Calculated properties

## yttrium niobate (No. 4)
MACE-MPA-0+D3(BJ) (machine-learned potential) results
cell volume per atom: 12.2 Å³ per atom
measured: YNbO4 (C2/c): volume = 12.36 Å³/atom (diffraction)

## MoSSe (No. 186), ultrathin sheet, 3 monolayers
PBE+D3(BJ) results
average distance from each atom to its closest neighbor: 2.446 Å
z_max − z_min of the atomic positions: 15.69 Å
mean interlayer distance: 6.221 Å

## TiNb (I41/amd), (110) surface, 4.6 Å film
MACE-MPA-0 (machine-learned potential) results
E_surf: 1.76 J/m²

## Mn3S2Se (Immm)
PET-OMat-S (machine-learned potential) results
Hill-averaged shear modulus GH: 39.73 GPa
Hill-averaged Young's modulus: 82.09 GPa

## Sc (Fm-3m), Ag substituting for Sc, 1 in 27
PBEsol results
length of lattice vector a: 4.528 Å
mean dopant–neighbour distance over the 12 closest atoms: 3.179 Å
volume change per atom: -1.583 %

## ZrSnSe4, neutral selenium antisite on the tin site in a sheet, 36-site supercell
PW91 results
calculated HOMO-LUMO energy gap ΔEHL: 0.000 eV

## HfGeO4 (Cmmm), (010) surface, 10.0 Å film
PBE results
average distance from each atom to its closest neighbor: 1.959 Å
slab thickness between the outermost nuclei: 9.239 Å
minimum interatomic distance: 1.869 Å

## MgZn3Cd2O6 (Cm)
SevenNet-0 (machine-learned potential) results
Hill-averaged shear modulus GH: 31.69 GPa
Hill-averaged Young's modulus: 87.08 GPa
maximum zone-centre vibrational frequency of the computational cell: 522.5 cm^-1
energy of mixing ΔE_mix (reference states: MgZn5O6 and MgCd5O6, both in space group Cm): 7.845 meV/atom
Poisson's ratio νH in the Hill approximation: 0.374
longitudinal wave velocity of the polycrystalline aggregate: 5.375 km/s

## HfTi3N4 (Cmmm), Pb substituting for Ti (site 2 of 2), 8.33% Pb
r2SCAN results
density of states within about 0.4 eV of the Fermi energy: 0.411 states/eV per atom

## BiInSe3, neutral indium vacancy in a sheet, 35-site supercell
PBEsol results
remark: doubtful
work function φ: 5.75 eV

## ZnAl2 (P-3m1), In substituting for Al (next to 12 Al), 1 in 16
PBE+D3 results
remark: doubtful: it includes the strain energy of another functional's geometry
ΔE_sub: 0.82 eV

## WMoS3Se (P3m1), I substituting for Se, 1 in 4
PBE results
calculated widest gap in the density of states around EF: 0.351 eV
calculated HOMO-LUMO energy gap ΔEHL: 0.000 eV